compound	symmetry	theory	result	observed
Ba$_2$RhBiN	P4/mmm	r2SCAN+rVV10	nearest neighbours (Rh–N) 1.87 Å; nearest neighbours (Ba–N) 3.04 Å; nearest neighbours (Ba–Bi) 3.57 Å	-
Fe$_3$O$_2$F$_4$	Cmmm	r2SCAN+U	net moment 0.11 μB/atom	-
AgTiF$_6$	C2/m	r2SCAN+rVV10	volume 13.7 Å³/atom	AgTiF6 (P-1): volume = 14.10 Å³/atom (diffraction)
TlMgMnCl6	P-3	r2SCAN+U+rVV10	mean Bader charge (Tl) 1.09 e; mean Bader charge (Mg) 1.74 e; mean Bader charge (Mn) 1.46 e; mean Bader charge (Cl) -0.72 e	-
C$_5$H$_{11}$MnNO$_6$	Cc	r2SCAN+U+rVV10	elastic constant (C44) 13.8 GPa; elastic constant (C55) 12.9 GPa; elastic constant (C66) 9.6 GPa; elastic constant (C15) 5.8 GPa; elastic constant (C25) -5.1 GPa; elastic constant (C35) -3.0 GPa	-
Sc$_2$RhAl$_3$	P6$_3$/mmc	r²SCAN	field gradient Vzz (Al) -1.59 ×10²¹ V/m²; field gradient's asymmetry (Al) 0.19; quadrupole coupling size (Al) 5.65 MHz; highest NQR line (Al) 1.68 MHz	-
Ba2Ca2P2S	I4/mmm	r2SCAN+rVV10	gap slope with pressure -48.4 meV/GPa; calculated gap slope with log volume 2.14 eV; calculated least direct gap slope with log volume 1.83 eV; hydrostatic bulk modulus 44.2 GPa	-
Ca$_2$Au$_2$Al	C2/c	r²SCAN	reflectance (450 nm) 66 %; reflectance (550 nm) 69 %; reflectance (633 nm) 71 %; reflectance (650 nm) 71 %	-
YMg$_2$	Fd$\bar{3}$m	r²SCAN	states at the Fermi level 0.96 per eV per atom	-
ordered La$_3$SbTe$_{0.5}$Se$_{1.5}$	C2/m	r2SCAN+rVV10	mean Bader charge (La) 1.55 e; mean Bader charge (Sb) -1.69 e; mean Bader charge (Te) -1.40 e; mean Bader charge (Se) -1.51 e	-
Ti$_2$Co$_2$Ag	P4/mbm	r²SCAN	mean Bader charge (Ti) 1.33 e; mean Bader charge (Co) -1.07 e; mean Bader charge (Ag) -0.52 e	-
SnSbTe$_3$	P2$_1$/m	r2SCAN+rVV10	bulk modulus 34 GPa	-